Computed values

Compound, Space group, Case, measured, Theory, Atomic volume [Å^3/atom]
ordered In0.5Al0.5Sb, P-4m2, -1.6% biaxial strain in the (001) plane, -, LAK, 33.3
L21 SnNi2Hf, -, -, volume 15.19 Å³/atom (diffraction), PET-OMat-S (machine-learned potential), 15.4
Mg2HgS2Se, R3m, -, -, HSE06, 24.9
Fe2As2O7, C2/m, -, -, PBEsol, 11.9
Ruddlesden-Popper Ba2SnO4, I4/mmm, +1.6% biaxial strain in the (001) plane, unstrained Ba2SnO4 (I4/mmm): volume 16.17 Å³/atom (diffraction), TM, 16.8
K2Ca2BiAs, P4mm, +1.5% biaxial strain in the (001) plane, -, SevenNet-0 (machine-learned potential), 38.0
tantalum niobium nitride TaNb2N, C2/m, -, -, MACE-MPA-0 (machine-learned potential), 14.8
ordered CoPSe0.25S0.75, R3, -, -, r²SCAN+rVV10, 13.4